Simulation summary

compound; space group; case; measured; theory; remark; result
Al₃BSb₂As₂; No. 25; -; -; MACE-MPA-0 (machine-learned potential); -; B0 68 GPa
ordered Ti₀.₅Zr₀.₅O₂; No. 115; -; Ti0.5Zr0.5O2 (alloy, Pbcn): band gap = 3.65 eV (diffuse reflectance at room temperature); PBE; -; theoretical direct gap Eg,dir 2.434 eV
ZrPtNi₂Si₄; No. 6; -; -; optB88-vdW; doubtful: it includes the strain energy of another functional's geometry; formation enthalpy -0.4 eV per atom
ordered PbZr₀.₆Ti₀.₄O₃; No. 8; +2% [100] uniaxial strain; -; PBEsol; -; "first-shell Pb bond distance (max.) 2.981 Å; mean transverse strain ε_trans -0.813 %"
anatase-type SnO₂; No. 141; -; SnO2 (tetragonal, P42/mnm): density = 6.85 g/cm³ (298 K); PBEsol; -; "density ρ 6.063 g/cm³; avg. NN distance rNN 2.064 Å; unit-cell parameter a 4.014 Å; cell length c 10.25 Å; average Sn-site bond length (6 nearest neighbors) 2.069 Å"
GeBi₄Te₇; No. 164; pressurized to 3 GPa; GeBi4Te7 (P-3m1) at ambient pressure: band gap = 0.21 eV (powder, temperature dependence of resistivity in the intrinsic region); LDA; -; theoretical direct gap Eg,dir 0.345 eV
BiSbO₄; No. 65; -; -; WC; -; hole effective mass (harmonic mean over directions) 0.694 m₀
La₂PtAlSn₂; No. 44; +0.8% biaxial strain parallel to (001); -; PBE; -; "density of states N(E) averaged over approximately EF ± 0.2 eV 0.691 states/eV per atom; E(ε) − E(0) 1.108 meV atom⁻¹; mean in-plane stress σ∥ (positive = tensile) 0.838 GPa"
Ga₂AsCl; No. 31; -; -; PBEsol; -; B0 27 GPa
Ge2STe; R3m; +1% biaxial strain in the (10-10) plane; -; MACE-MPA-0 (machine-learned potential); -; volume 25 A^3/atom
SnHf3Se2Te6; P3m1; -; -; r2SCAN+rVV10; -; density of states N(E) averaged over approximately EF ± 0.4 eV 0.372 states/eV per atom
CoFe₂O₄; No. 216; -; CoFe2O4 (spinel, Fd-3m): saturation moment per atom = 0.529 μB; PBEsol; -; net magnetization 1.1 Bohr magnetons per atom